Calculated properties

Pr₃Ga₃Ge₂O₁₀S₃ (space group P6̄2c), geometry optimized with r2SCAN; LC-ωPBE (remark: 4f levels left out); calculated electronic band gap 9.89 eV
zinc-blende BeSe, geometry optimized with r2SCAN; r2SCAN's gap plus its shift to 300 K, by r2SCAN's harmonic phonons, and in part a learned potential's expansion of a structure that it relaxed and DFT didn't; calculated electronic band gap 2.94 eV; vs lab value: band gap 4.0 eV
CaAlSiN₃ (space group Cc), geometry optimized with r2SCAN; evGW0; calculated electronic band gap 5.90 eV; vs lab value: CaAlSiN3 (orthorhombic, Cmc21): band gap 4.91 eV
kyawthuite (BiSbO₄) (space group C2/c); r2SCAN0; calculated electronic band gap 5.63 eV
SrMgF₄ (space group P2₁), geometry optimized with r2SCAN; HSE06; calculated electronic band gap 9.09 eV
SrSn2Se4 (space group Fdd2), on the r2SCAN+rVV10 structure; GLLB-SC (remark: it relaxed far from the starting structure); calculated electronic band gap 2.18 eV
ZrSeS (space group P3m1), on the r2SCAN+rVV10 structure; r2SCAN0; calculated electronic band gap 2.19 eV; vs lab value: ZrSeS (alloy, P-3m1): band gap 1.32 eV (optical absorption)
chalcopyrite MnGeP₂, geometry optimized with r2SCAN; HLE17; calculated electronic band gap 1.51 eV
Bi₂I₄O₁₃ (space group P2₁2₁2₁); r2SCAN+D4; calculated electronic band gap 3.53 eV
KV₂O₄(IO₃)₃ (space group Ima2), geometry optimized with r2SCAN; r2SCAN0; calculated electronic band gap 3.71 eV
Na₂In₂GeSe₆ (space group Cc), geometry from r2SCAN plus rVV10 nonlocal correlation; HSE06; calculated electronic band gap 2.41 eV; vs lab value: band gap 2.47 eV (powder, UV-vis-NIR diffuse reflectance)
SnF₄ (space group I4/mmm); vdW-DF-cx; calculated electronic band gap 3.32 eV
Bi₁₂SiO₂₀ (space group I23), geometry optimized with r2SCAN; evGW0; calculated electronic band gap 3.94 eV; vs lab value: band gap 3.25 eV (sillenite, single crystal)
LiCa₃OsO₆ (space group R3̄c); revPBE+D3; calculated electronic band gap 0.87 eV
tetragonal BaTiO3 (space group P4mm); PBE+D3; calculated electronic band gap 1.87 eV; vs lab value: band gap 3.2 eV
NbBr5 (space group P-1), on the r2SCAN+rVV10 structure; HISS; calculated electronic band gap 2.78 eV; vs lab value: NbBr5 (phase not stated): band gap 2.0 eV